First-principles data

1. chalcopyrite AGS (I-42d), (110) face, slab thickness = 4.1 Å: HSE06@PBE E_vac − E_VBM 7.12 eV
2. Janus SnSSe (P3m1), sheet, 4 layers: LDA (remark: doubtful) E_vac − E_VBM 5.82 eV
3. zinc-blende HfC (F-43m), (110) surface, 7.1 Å film: HSE06@PBE E_vac − E_VBM 3.73 eV
4. CdHgSTe (P3m1), (11-20) face, slab thickness = 8.7 Å: r2SCAN E_vac − E_VBM 5.57 eV
5. rutile hafnium dioxide (P4_2/mnm), (100) face, slab thickness = 4.9 Å: HSE06@PBE E_vac − E_VBM 8.91 eV
6. SnGeSSe (Pmc2_1), isolated sheet, 2-layer: HSE06@PBE (remark: doubtful) E_vac − E_VBM 5.16 eV
7. ordered Mg0.5Cd0.5S (P3m1), (11-20) face, slab thickness = 4.1 Å: PBEsol E_vac − E_VBM 6.36 eV
8. TiSnS4 (Imma), (110) surface, 5.1 Å film: r2SCAN E_vac − E_VBM 6.30 eV
9. MoSSe (Pm), isolated sheet, 2-layer: PBE+rVV10L (remark: doubtful) E_vac − E_VBM 5.25 eV
10. HfSnO4 (Cmmm), (100) face, slab thickness = 10.2 Å: HSE06@PBE E_vac − E_VBM 8.49 eV
11. cubic gallium(III) phosphide, (110) face, slab thickness = 9.7 Å: HSE06@PBE E_vac − E_VBM 5.77 eV; vs measured: ionisation energy 6.01 eV ((110) face)
12. ordered AlP0.5As0.5 (R3m), (11-20) face, slab thickness = 11.9 Å: LDA E_vac − E_VBM 5.66 eV
13. hexagonal zinc(II) sulfide, (10-10) face, slab thickness = 13.1 Å: PBEsol E_vac − E_VBM 5.97 eV; vs measured: ZnS (phase not stated): ionisation energy 7.5 eV (photothreshold)
14. BaSnS2, (010)-oriented slab, ≈12 Å thick, Ba → Ca substitution at the outermost Ba sites: PBEsol E_vac − E_VBM 4.38 eV
15. diamond cubic silicon (Fd-3m), (001) face, 5.4 Å film with H-terminated surfaces: HSE06@PBE E_vac − E_VBM 5.80 eV
16. MgO (Fm-3m), (110) surface, 4.5 Å film: HSE03 E_vac − E_VBM 5.28 eV; vs measured: MgO (Fm-3m): ionisation energy 6.7 eV (MIES)
17. Sb2SSeI2 (Pmc2_1), isolated sheet, layer number N = 1: HSE06@PBE E_vac − E_VBM 6.50 eV
18. WSeTe (Pm), isolated sheet, 2-layer: PBEsol E_vac − E_VBM 4.86 eV
19. tetragonal BaO2 (I4/mmm), (001) surface, 3.5 Å film: MS2 E_vac − E_VBM 4.44 eV
20. GaGeTe (gallium germanium telluride) (R-3m), isolated sheet, 2-layer: PBE+D3(BJ) E_vac − E_VBM 4.66 eV
21. wurtzite AlP (P63mc), (11-20) surface, 5.8 Å film: PBEsol E_vac − E_VBM 5.79 eV
22. ordered Cd0.5Zn0.5Te (I-42d), (110) face, slab thickness = 8.9 Å: HSE06@PBE E_vac − E_VBM 5.67 eV
23. ordered In0.5Ga0.5Sb (Pmn2_1), (100) face, slab thickness = 8.8 Å: PBEsol E_vac − E_VBM 4.82 eV
24. Li2ClF (P4/mmm), (110) face, slab thickness = 9.5 Å: r2SCAN+D3(BJ) (remark: doubtful: the cells may differ in a second way, such as a distortion that only some of them made, so their differences needn't come from the stated change) E_vac − E_VBM 8.04 eV